MnTaV2O8 (Cmmm, #65) / r2SCAN+U / TC: 239 K / magnetic ordering temperature in the mean-field approximation: 378 K / TCW: 255 K / total magnon bandwidth W_mag: 226 meV / quadratic spin-wave dispersion coefficient: 136 meV Å² / Aex: 2.6 pJ/m
RbLiMoO4 (lithium rubidium molybdate) (Cc, #9) / DFT-r2SCAN / effective mass of electrons: 10.00 m_e
YSc4Rh2 (P21/m, #11) / DFT-r2SCAN / main component Vzz of the EFG tensor at Y: -4.58 ×10²¹ V/m² / electric field gradient asymmetry η at the yttrium nucleus: 0.47
K3Bi2ScSe6 (C2/m, #12) / r2SCAN+rVV10 / energy separation between the two highest valence bands: 0.34 eV
ReOF4 (rhenium(VI) oxytetrafluoride) (C2/c, #15) / r2SCAN+rVV10 / b-axis electron effective mass: 3.0 m_e
In2O3 (Pnma) / DFT-r2SCAN / occupation n_5s per In atom: 0.6 / occupied In 5s band centre relative to the VBM: -4.66 eV / occupation n_5p per In atom: 0.7 / occupied In 5p band centre relative to the VBM: -2.95 eV / occupation n_2p per O atom: 4.9 / occupied O 2p band centre relative to the VBM: -1.88 eV
BaOsF6 (R-3, #148) / DFT-r2SCAN / main component Vzz of the EFG tensor at Ba: 4.83 ×10²¹ V/m² / electric field gradient asymmetry η at the barium nucleus: 0.00 / magnitude of the Ba quadrupole coupling constant: 27.6 MHz / max. NQR freq. (Ba): 13.8 MHz / main component Vzz of the EFG tensor at F: 13.3 ×10²¹ V/m² / electric field gradient asymmetry η at the fluorine nucleus: 0.10
Co2NbGa (P63/mmc, #194) / DFT-r2SCAN / average QTAIM atomic volume of Co: 13.3 Å3 / average QTAIM atomic volume of Nb: 13.9 Å3 / average QTAIM atomic volume of Ga: 13.8 Å3
SrCa2CuF8 (P-1, #2) / r2SCAN+U / hull distance: 57 meV atom⁻¹ / density ρ: 3.84 g/cm3
MgP4O11 (Cmce) / DFT-r2SCAN / cell volume per atom: 13.4 Å³/atom [observed: MgP4O11 (P21/c): volume 12.92 Å³/atom (diffraction)]
Fe10OF19 (Amm2) / r2SCAN+U shifted to the HSE06 gap / refractive index for 589 nm light polarised parallel to the a-axis: 1.71 / n (E ∥ b, λ = 589 nm): 1.61 / refractive index n in the crystallographic c direction at λ = 589 nm: 1.65
Sr4Pd (I4/mmm) / r2SCAN+rVV10 / 400–700 nm absorption cross section per volume of a sphere in water in the small-particle limit: 62 μm²/μm³ / 700–1350 nm absorption cross section per volume of a sphere in water in the small-particle limit: 6.8 μm²/μm³
C7H7N3O3 (Pmn21, #31) / r2SCAN+rVV10 shifted to the HSE06 gap / long-wavelength refractive index: 1.74 / electronic contribution to the dielectric constant: 3.01 / n(589 nm): 1.78 / long-wavelength birefringence: 0.254 / optical birefringence at 589 nm: 0.280 / reciprocal dispersive power: 25
La8PtP3Te4 (R-3m, #166) / r2SCAN+rVV10 / bulk resistivity times mean free path along the axis where the product is largest: 52.9 ×10⁻¹⁶ Ω m² / spin polarization of the current: 1 %
Ta2VSi6 (C222, #21) / DFT-r2SCAN / CIE 1976 lightness: 77 / color coordinate a*: -3 / b* value: 2 / chroma (C*ab): 3
CuAs2O6 (C2/m, #12) / DFT-r2SCAN / bulk modulus divided by modulus of rigidity: 2.76 / longitudinal sound velocity: 6.35 km s⁻¹ / transverse wave speed cT: 3.14 km s⁻¹ / Debye-averaged speed of sound: 3.53 km s⁻¹ / ΘD: 488 K / lower limit of lattice thermal conductivity: 1.5 W m-1 K-1
MgInNpCl6 (P-31c, #163) / r2SCAN+rVV10 shifted to the HSE06 gap / index of refraction at 589 nm for light polarized perpendicular to the c-axis: 1.80 / refractive index n in the crystallographic c direction at λ = 589 nm: 1.77
Sr4Ca3Pd2 (C2/m, #12) / DFT-r2SCAN / bulk modulus of elasticity: 19.9 GPa
Ni2O(BO3) (Pnma) / r2SCAN+U / m*h,∥c: 2.9 m_e / hole eff. mass (a direction): 5.5 m_e / hole effective mass along b: 10 m_e
Rb8As2Se (Immm, #71) / r2SCAN+SOC / valence-band spin splitting Δv: 0.00 meV / valence-band linear Rashba/Dresselhaus spin-splitting coefficient: 0.00 eV Å / magnitude of the conduction-band spin splitting: 0.00 meV / conduction band spin splitting parameter αc: 0.00 eV Å
Ti3Co2In3 (P-62m) / DFT-r2SCAN / R at λ = 450 nm: 53 % / R at λ = 550 nm: 56 % / R at λ = 633 nm: 58 % / R at λ = 650 nm: 59 %
Ca2Cu4ZnSi3 (P-4m2, #115) / DFT-r2SCAN / 11 component of the elastic stiffness tensor in Voigt notation: 175 GPa / 12 component of the elastic stiffness tensor in Voigt notation: 25.1 GPa / 13 component of the elastic stiffness tensor in Voigt notation: 78.4 GPa / 33 component of the elastic stiffness tensor in Voigt notation: 143 GPa / 44 component of the elastic stiffness tensor in Voigt notation: 50.7 GPa / 66 component of the elastic stiffness tensor in Voigt notation: 35.6 GPa
Cu2MnSiSe4 (Pmn21) / DFT-r2SCAN / bulk modulus B0: 67 GPa
AlCm3S6 (Cmc21, #36) / DFT-r2SCAN / average partial charge on aluminum by Bader partitioning: 2.34 e / Bader partial charge averaged over Cm sites: 1.89 e / average partial charge on sulfur by Bader partitioning: -1.34 e